I5LiSn2 in C2; optB88-vdW; effective mass of electrons 0.25 m0
MoCu4 in I4/mmm; DFT (PBEsol); room-temperature resistivity 7.6 μΩ·cm
AgLiTe2Zn in P3m1; SevenNet-l3i5 (machine-learned potential) (remark: doubtful: the cell is unstable against strain in DFT); elastic stiffness coefficient c11 41.73 GPa; elastic stiffness coefficient c12 37.28 GPa; elastic stiffness coefficient c13 16.11 GPa; elastic stiffness coefficient c33 43.89 GPa; elastic stiffness coefficient c44 -12.57 GPa
GaMn in Cmcm, +3.6% [100]/[010] shear strain; DFT (PBEsol); D(E) averaged from about 0.2 eV below to about 0.2 eV above EF 0.551 states/eV per atom; avg. Fermi velocity vF 3.640 10⁵ m/s; spin polarisation near the Fermi level -8.77 %; largest single-site spin moment (m_max) 2.520 μ_B; energy difference ΔE with respect to the unstrained lattice 0.024 meV per atom; shear stress τ -0.032 GPa
La4Al3PtGe4 in C2; optB86b-vdW; D(E) averaged from about 0.4 eV below to about 0.4 eV above EF 0.476 states/eV per atom
rhombohedral perovskite CuLaO3; DFT (r2SCAN); unit cell dimension a 5.484 Å; length of lattice vector c 13.18 Å; calculated density 7.266 g/cm³; average nearest-neighbor distance 2.052 Å; vs expt.: a = 5.499, c = 13.217 Å (diffraction)
AuLiP2 in C2/m; DFT (r2SCAN); average volume per atom 19.1 Å³ per atom
As7Ga5In2 in R3m; DFT (r2SCAN); average volume per atom 24.4 Å³ per atom
alpha-NaS in P-62m; DFT (r2SCAN); formation enthalpy -1.02 eV atom⁻¹; vs expt.: formation enthalpy -412.1 kJ/mol for Na2S2
AlTa in P2_1/m; DFT (r2SCAN); formation enthalpy -0.27 eV atom⁻¹; vs expt.: AlTa (phase not stated): formation enthalpy -19.2 kcal/mol (298 K)
InMg2N in R-3m; DFT (r2SCAN); D(E) averaged from about 0.2 eV below to about 0.2 eV above EF 0.223 states/eV per atom; avg. Fermi velocity vF 6.787 10⁵ m/s
AsIrLaO in P4/nmm; DFT (LDA); formation enthalpy -2.04 eV atom⁻¹
InSn2Zr in P4/mmm; DFT (PBEsol); average volume per atom 22.8 Å³ per atom
CdZn3SeTe3 in Amm2, -0.5% biaxial strain in the (010) plane; DFT (r2SCAN) (remark: without LO-TO splitting); highest optical phonon frequency at Γ 193 1/cm
CuNi2Si in I4/mmm; DFT (r2SCAN); D(E) averaged from about 0.2 eV below to about 0.2 eV above EF 0.503 states/eV per atom; avg. Fermi velocity vF 5.291 10⁵ m/s; intraband plasma frequency ωp (isotropic average) 6.711 eV; in-plane Drude plasma frequency 5.783 eV; unscreened plasma frequency along c 8.260 eV; orientationally averaged ρλ figure of merit 7.732 10⁻¹⁶ Ω m²
CdZn3O4 in P-4m2, -0.5% uniaxial strain along [001]; hybrid DFT (HSE06) (remark: without LO-TO splitting); highest optical phonon frequency at Γ 547 1/cm
AlMn in Pm-3m, (111) plane strained biaxially by +2%, remaining dimensions unchanged; DFT (r2SCAN); total magnetic moment per atom 1.68 Bohr magnetons per atom
ordered In0.25Ga0.75Se0.875S0.125 in P3m1; PET-MAD-S 1.6+D3(BJ) (machine-learned potential); elastic stiffness coefficient c44 9.88 GPa; νH 0.258
ordered In0.5Al0.5MoO4 in P-3m1; vdW-DF2; elastic stiffness coefficient c33 40.97 GPa; elastic stiffness coefficient c44 23.46 GPa; νH 0.326; longitudinal acoustic velocity (polycrystalline average) 4.409 km/s; vt (polycrystal) 2.240 km/s; Debye temperature (elastic) 288.7 K
Bi2S3 in R-3c; LC-ωPBE; calculated energy band gap 5.87 eV; vs expt.: Bi2S3 (Pnma): band gap 1.3 eV (direct)
C2NTi3 in P-3m1, fixed Zr3C2N cell; rev-vdW-DF2; D(E) averaged from about 0.2 eV below to about 0.2 eV above EF 0.319 states/eV per atom
ZrFe4Pd in F-43m; DFT (PBEsol); average volume per atom 13.0 Å³ per atom
ordered Hf0.5Zr0.5Si0.5Ge0.5O4 in I-4m2; vdW-DF3-opt2; reciprocal of the direction-averaged inverse hole effective mass 2.711 m0; modulus of rigidity (Hill average) 94.63 GPa; VRH-averaged elastic modulus E 247.2 GPa; elastic stiffness coefficient c11 385.4 GPa; elastic stiffness coefficient c12 74.71 GPa; elastic stiffness coefficient c13 142.1 GPa
ordered SrS0.25Se0.75 in P4/mmm; DFT (r2SCAN); elastic stiffness coefficient c13 16.13 GPa; elastic stiffness coefficient c33 107.2 GPa; elastic stiffness coefficient c44 23.98 GPa; νH 0.226; longitudinal acoustic velocity (polycrystalline average) 4.538 km/s; vt (polycrystal) 2.699 km/s